Calculated properties

1. Li4AsH (space group I41/a): DFT-PBEsol static dielectric constant 25
2. WMoS4 (space group P-6m2), +0.5% uniaxial strain along [0001]: r2SCAN+D3(BJ) mean transverse strain -0.015 %
3. Ba2SnZrO6 (space group P4/mmm): DFT-PBE mean electron effective mass 0.40 electron masses
4. K2ReCl3Br3 (space group R3m): DFT-PBEsol (remark: doubtful) mean electron effective mass 1.50 electron masses
5. Ni5Zn4Ga (space group P4/m), uniaxial strain ε = -3.6% along [001]: DFT (LDA) density of states within about 0.2 eV of the Fermi level 0.450 states/eV per atom
6. VAsBr, atomically thin sheet, ε_biax = +1% in plane: DFT-PBEsol mean distance to the nearest neighbour 2.500 Å, height between the outermost atoms 3.229 Å, shortest distance from As to its first shell of neighbours 2.467 Å, longest distance from As to its first shell of neighbours 2.467 Å
7. MgZnO2 (space group P3m1), +3% biaxial strain in the (0001) plane, other dimensions held: HSE06@PBE calculated smallest direct gap 3.392 eV [expt.: MgZnO2 (alloy, P63mc): band gap = 4.5 eV (film)]
8. Cu2VN2Br (space group P-6m2): SevenNet-l3i5 (machine-learned potential) lowest optical phonon at the zone centre (negative if imaginary) -178.6 cm⁻¹
9. TaNbN2 (space group P-6m2): PBEsol+SOC density of states within about 0.2 eV of the Fermi level 0.192 states/eV per atom, mean Fermi velocity 4.561 10⁵ m/s
10. cubic perovskite SrHfO3, under an applied pressure of 6 GPa: DFT-PBE mean electron effective mass 0.47 electron masses
11. FeO (space group Fm-3m), +0.8% biaxial strain in the (111) plane: MACE-MPA-0 (machine-learned potential) volume 11 Å³ per atom [expt.: unstrained FeO (Fm-3m): volume = 10.12 Å³/atom (298 K, diffraction)]
12. zinc-blende BeSe (space group F-43m), +2% uniaxial strain along [110]: PET-OMAD-S (machine-learned potential) energy relative to the unstrained cell 2.543 meV/atom, uniaxial stress, positive in tension 2.428 GPa